compound  symmetry  case  functional  remark  result  measured
monoclinic PBiO5  #15  -  TM  -  volume 13.7 Å³ per atom  -
tetragonal Cu2InAlSe4  #82  biaxial ε∥ = +1.5%, (001) plane  DFT-HSE06  -  lowest optical phonon at the zone centre (negative if imaginary) 59.27 cm⁻¹  -
tetragonal NiCuSn  #139  -  PET-OMAD-S (machine-learned potential)  -  bulk modulus 129 GPa  -
monoclinic Al2S3  #12  biaxial ε∥ = -3%, (001) plane  vdW-DF  -  volume 22.9 Å³ per atom  -
rhombohedral AlSiS  #166  -  optB88-vdW  -  energy of formation -0.74 eV per atom  -
Al2Hf2O7  C2/m  -  DFT-PBEsol  -  volume 12.1 Å³ per atom  -
rhombohedral Ti2InB6  #166  -  DFT-HSE06  -  lowest optical phonon at the zone centre (negative if imaginary) 169.3 cm⁻¹  -
tetragonal SrNbNO2  #99  -  DFT-HSE06  -  lattice constant a 3.912 Å; lattice constant c 4.581 Å; density 5.366 g/cm³; mean distance to the nearest neighbour 2.040 Å  -
rhombohedral Ba2SrMnReO8  #160  -  DFT (LDA)  -  density of states within about 0.4 eV of the Fermi level 0.646 states/eV per atom; spin polarisation near the Fermi level 18.60 %; largest spin moment on one atom 1.950 μB  -
cubic GaSb  -  +1.2% [001]/[110] shear strain  HISS  -  computed smallest direct gap 1.095 eV  unstrained GaSb (zincblende, F-43m): band gap = 0.73 eV (300 K)
rhombohedral IrPt3Rh4  #166  -  r2SCAN+SOC  -  volume 14.4 Å³ per atom  -
orthorhombic ScGaAl2N4  #65  -  DFT (LDA)  -  mean electron mass 0.53 electron masses  -
cyclohexasulfur (S)  -  under an applied pressure of 2 GPa  rVV10  -  volume 21.1 Å³ per atom  S (R-3) at ambient pressure: volume = 24.10 Å³/atom (diffraction)
cubic TiCo3B  #221  -  DFT-PBEsol  -  bulk modulus 239 GPa  -
monoclinic Ga3AlSbP3  #6  -  DFT-PBEsol  -  lowest optical phonon at the zone centre (negative if imaginary) 33.53 cm⁻¹  -
tetragonal CdHgZn2Se4  #111  -  PET-OMat-S+D3(BJ) (machine-learned potential)  -  energy of formation -0.49 eV per atom  -
tetragonal ScAlN2  #115  biaxial ε∥ = -1%, (001) plane  LC-ωPBE  -  computed smallest direct gap 9.536 eV  -
Heusler MnCo2Ge  -  ε_biax = -4.5% in the (001) plane, all other strains zero  DFT-PBEsol  -  lowest optical phonon at the zone centre (negative if imaginary) 256.7 cm⁻¹  -
monoclinic CH2ClF  #4  -  r2SCAN+D3(BJ)  -  computed band gap 6.59 eV  -
monoclinic Ca3Ga6BiSb2  #12  -  DFT-PBEsol  without LO-TO splitting  top optical phonon 213 cm⁻¹  -
trigonal InAl2N3  #156  ε_biax = +2.25% in the (10-10) plane, all other strains zero  DFT-PBEsol  -  energy relative to the unstrained cell 15.20 meV/atom; mean in-plane stress, positive in tension 8.574 GPa  -
tetragonal Ca2ZnSnN  #123  same cell size and shape as Ca2MgSnN  r2SCAN+D3(BJ)  -  density of states within about 0.2 eV of the Fermi level 0.503 states/eV per atom  -
CdHg3O4  Pm-3m  -  DFT-r2SCAN  -  volume 14.0 Å³ per atom  -
La2GaCoO6  R-3  -  DFT (LDA)  doubtful: it includes the strain energy of another functional's geometry  energy of formation -2.76 eV per atom  -
tetragonal ScPtZn  #107  -  PET-OMat-S (machine-learned potential)  -  energy of formation -0.86 eV per atom  -
tetragonal Y4NiCu3  #123  -  DFT-PBEsol  -  elastic constant C33 134.3 GPa; elastic constant C44 37.37 GPa; Poisson's ratio (Hill average) 0.296; longitudinal speed of sound in a polycrystal 4.579 km/s; transverse speed of sound in a polycrystal 2.465 km/s; elastic Debye temperature 303.5 K  -
Ba5TeSe4  Immm  -  DFT-r2SCAN  -  hole mass (harmonic mean over directions) 0.559 m_e  -
cubic TiRuIrAl  #216  -  rev-vdW-DF2  -  Poisson's ratio (Hill average) 0.252; longitudinal speed of sound in a polycrystal 6.204 km/s; transverse speed of sound in a polycrystal 3.571 km/s; elastic Debye temperature 489.7 K  -
rhombohedral Lu2TeS  #160  -  PET-MAD-S 1.6 (machine-learned potential)  -  shear modulus (Hill average) 50.92 GPa; Young's modulus (Hill average) 126.9 GPa; elastic constant C11 135.1 GPa; elastic constant C12 41.91 GPa; elastic constant C13 62.70 GPa; elastic constant C33 149.6 GPa  -
monoclinic MgAgInTe3  #8  -  optPBE-vdW  -  elastic Debye temperature 156.1 K  -
tetragonal PtAg8  #139  -  EAM (force field)  without LO-TO splitting  top optical phonon 164 cm⁻¹  -
monoclinic BaSr2CaSe3S  #6  -  AM05  -  hole mass (harmonic mean over directions) 0.441 m_e; energy of mixing from BaSr2CaSe4 and BaSr2CaS4 in the P2/m structure 10.46 meV/atom  -